Calculated properties

| compound | symmetry | system | method | remark | result | experimental value |
|---|---|---|---|---|---|---|
| alpha-KHF2 | I4/mcm | - | hybrid DFT (HSE06) | - | calculated band gap 9.2 eV | - |
| neodymium orthoferrite (NdFeO₃) | - | - | DFT (r2SCAN) | in its own antiferromagnetic order; 4f moments left out | magnetic moment 0.0 μ_B/atom | - |
| NaCl-type lithium bromide | - | on the r2SCAN structure | B3LYP | - | calculated band gap 6.7 eV | band gap = 7.6 eV (rock salt, mostly low-temperature values) |
| elpasolite cesium sodium iron chloride | - | - | DFT-PBE | - | V/N 29 Å³/atom | volume = 27.64 Å³/atom (300 K, diffraction) |
| YCl₃ (yttrium trichloride) | C2/m | - | DFT (r2SCAN) | - | calculated band gap 5.3 eV | - |
| C40 niobium disilicide | - | - | r2SCANh | - | formation enthalpy -0.6 eV/atom | formation enthalpy = -138 kJ/mol (298 K) |
| tetragonal iron hemiboride | I4/mcm | - | DFT-PBE | - | formation enthalpy -0.3 eV/atom | formation enthalpy = -17 kcal/mol (298 K) |
| wolframite-type MgWO4 | P2/c | - | revPBE+D3 | - | V/N 11 Å³/atom | volume = 11.00 Å³/atom (diffraction) |
| BaV₆O₁₁ | P6₃/mmc | - | DFT-PBE | - | formation enthalpy -2.4 eV/atom | - |
| ScOs₂ | P6₃/mmc | - | r2SCAN0 | - | magnetic moment 0.3 μ_B/atom | - |
| hP12-WB2 | P63/mmc | - | r2SCAN+D4 | - | V/N 9 Å³/atom | volume = 8.91 Å³/atom (diffraction) |
| K3Ta2AsSe11 | Cc | on the r2SCAN+rVV10 structure | DD-RSH-CAM with spin-orbit coupling | - | calculated band gap 2.3 eV | - |
| EuIrGe₃ | I4mm | - | HSE06, corrected for spin-orbit coupling | - | formation enthalpy -0.6 eV/atom | - |
| CsCl-type caesium iodide | Pm3̄m | - | BLYP | - | c33 18.6 GPa; c44 1.9 GPa; c66 1.9 GPa | C44 = 6.28 GPa (single crystal, 300 K) |
| EuCdGeSe4 | Ama2 | - | LAK | - | formation enthalpy -1.0 eV/atom | - |
| strontium hexaferrite (SrM) | - | - | revPBE | - | calculated band gap 0.1 eV | smallest direct gap = 1.7 eV |
| 3R-copper(I) chromite | - | - | r2SCAN+U | - | unit-cell edge length a 2.972 angstrom; c-axis length 17.095 angstrom | a = 2.977, c = 17.111 Å (delafossite) |
| YbTe | Fm-3m | - | DFT-PBE | the same as its TO mode, since it is a metal in this method | LO(Γ) frequency 111 cm-1 | zone-centre LO phonon = 145 cm⁻¹ (IR) |
| galena (lead monosulfide) | Fm3̄m | - | rVV10 | - | V/N 27 Å³/atom | volume = 26.15 Å³/atom (diffraction) |
| CuNb₃O₈ | P2₁/c | - | r2SCANh | - | V/N 12 Å³/atom | volume = 11.67 Å³/atom (diffraction) |
| delta-molybdenum mononitride | P6₃mc | - | revTPSS | - | c33 766 GPa; c44 282 GPa; c66 183 GPa | - |
| Ba | Im-3m | - | r2SCANh | - | G (polycrystalline average) 5.91 GPa; isotropic modulus of elasticity E 14.4 GPa; Poisson coefficient ν in the isotropic approximation 0.217; c11 12.4 GPa; c12 6.5 GPa; c13 6.5 GPa | shear modulus = 5 GPa, Young's modulus = 12.65 GPa (polycrystal, 298 K), Poisson's ratio = 0.28 (bcc, polycrystal, derived from measured elastic moduli), C11 = 12.6 GPa (single crystal), C12 = 8 GPa (single crystal) |
| 3C-carborundum | F4̄3m | - | B3LYP | - | highest Γ-point phonon frequency including LO-TO splitting 979 cm-1; LO(Γ) frequency 979 cm-1 | zone-centre LO phonon = 972 cm⁻¹ (cubic) |
| eta-TiNi₃ | P6₃/mmc | - | vdW-DF2 | - | unit-cell edge length a 5.222 angstrom; c-axis length 8.524 angstrom | a = 5.093, c = 8.276 Å (η, D0_24) |